First-principles data

HSE gives GaSc2Al3N6 in P3m1, No. 156 a calculated Eg of 1.7 eV.
HISS gives BiNbO4 in Cmc21, No. 36 ([010] axis strained by +2.25%, remaining dimensions unchanged) a calculated Eg of 4.3 eV. In the lab, BiNbO4 (Pnna) shows an optical gap of 3.08 eV (at an unstated temperature, by diffuse reflectance, on a polycrystal).
GGA-PBEsol predicts that Ba3Hf3Sb5P in Cm, No. 8 has a calculated Eg of 0.0 eV.
LDA gives MgCd2AsClI2 in Pm, No. 6 a calculated Eg of 0.8 eV.
LDA predicts that YScAg4 in C2/m, No. 12 has a calculated Eg of 0.0 eV.
HSE gives LaSF in P-6m2, No. 187 a calculated Eg of 2.6 eV. Experiment gives LaSF (tetragonal, PbFCl type, P4/nmm) an optical gap of 3.0 eV (diffuse reflectance).
HSE gives Cs2NaCdF6 in Fm-3m (+3.6% biaxial strain in the (001) plane, other dimensions held) a calculated Eg of 0.0 eV.
HSE06+D3(BJ) predicts that ordered Zr0.75Ti0.25S2 in R-3m, No. 166 (at p = 8 GPa) has a calculated Eg of 0.3 eV.
GW (G0W0@HSE06) predicts that rhombohedral Al4C3 (uniaxial strain ∥ [11-20]: +1%) has a calculated Eg of 2.1 eV. Experiment gives unstrained Al4C3 (R-3m) a band gap of 2.0 eV (approximate value).
DD-PBE0 predicts that Ca2MgPAs in Cmc21, No. 36 has a calculated Eg of 2.1 eV.
GGA-PBEsol predicts that Cs3BS2O in Pm, No. 6 has a calculated Eg of 1.6 eV.
TM gives D022 VAl3 in I4/mmm, No. 139 (uniaxial strain ∥ [100]: -0.8%) a calculated Eg of 0.0 eV.
HSE gives Zr2Rh3Si in R-3m, No. 166 a calculated Eg of 0.0 eV.
r²SCAN predicts that TiPdGe in P-6m2 has a calculated Eg of 0.0 eV.
LDA predicts that ordered BaGaAlSe3.5S0.5 in Cm, No. 8 has a calculated Eg of 1.9 eV.
HSE predicts that Ba2TiMnO6 in Fm-3m, No. 225 (remark: not the ground state) has a calculated Eg of 2.4 eV.